First-principles data

When the (100) surface of Ag3AsS4 (Pmn21) (15.5 Å film) is calculated with MS0, the calculated direct band gap is 1.432 eV.
When a (0 0 1)-oriented surface of SrIr4Ga2Ge4 (I-42m, no. 121) (slab thickness = 8.9 Å) is calculated with r2SCAN+SOC, the work function is 4.74 eV.
When InAl3As2Sb2 (R3m) is calculated with PBEsol, the V/N is 27.3 Å³ per atom.
When HfTaMnAu9 (I4/mmm) is calculated with r²SCAN, the density is 16.99 g/cm^3, the average nearest-neighbor distance is 2.910 Å, the unit cell dimension a is 5.871 Å, the unit-cell parameter c is 24.80 Å, the mean nearest-neighbour (NN) distance of hafnium for a coordination number of 12 is 2.936 Å and the mean nearest-neighbour (NN) distance of tantalum for a coordination number of 12 is 2.932 Å.
We ran HSE06 on a (1 1 0)-oriented surface of HfAg4Zn5 (P4/mmm, no. 123) (slab thickness = 8.7 Å) (remark: doubtful) and found that its density of states within about 0.2 eV of the Fermi energy is 0.379 states/eV per atom.
When Mn_Fe in FeIrO4 (I4_1md, no. 109) (site fraction 1/4) is calculated with r2SCAN+rVV10, the density of states within about 0.4 eV of the Fermi energy is 0.413 states/eV per atom, the spin polarisation near the Fermi level is 4.72 % and the largest on-site spin moment is 3.895 Bohr magnetons.
We ran PBEsol on Ti5Ru (P4/mmm) (remark: without LO-TO splitting) and found that its maximum zone-center phonon frequency (no LO-TO splitting) is 311 cm-1.
When a (11-20) film of Rb4BeP2 (about 9 Å thick (on the ordered crystal's own axes), with Sn for the outermost Be) is calculated with HSEsol, the calculated direct band gap is 0.625 eV.
When O_F (5-fold site) in K2ZrF6 (C2/c, no. 15) (site fraction 1/24) is calculated with HSE06, the calculated widest band gap in the vicinity of the Fermi level is 3.950 eV, the calculated energy gap between occupied and unoccupied states is 3.950 eV, the net spin magnetic moment per cell is 1 Bohr magnetons and the largest on-site spin moment is 0.859 Bohr magnetons.
When Rb6BiAsS8 (P-43m) is calculated with DD-PBE0, the calculated band gap is 3.19 eV.
When LiAgGa2Se4 (I-4) is calculated with HSE06, the calculated widest band gap in the vicinity of the Fermi level is 2.331 eV and the calculated energy gap between occupied and unoccupied states is 2.331 eV. When Li0.5Ag0.5GaSe2 (alloy, I-42d) is measured, the band gap is 2.2 eV.
We ran r²SCAN on La2CuSi2 (C2/m, no. 12) and found that its formation energy is -0.71 eV atom⁻¹.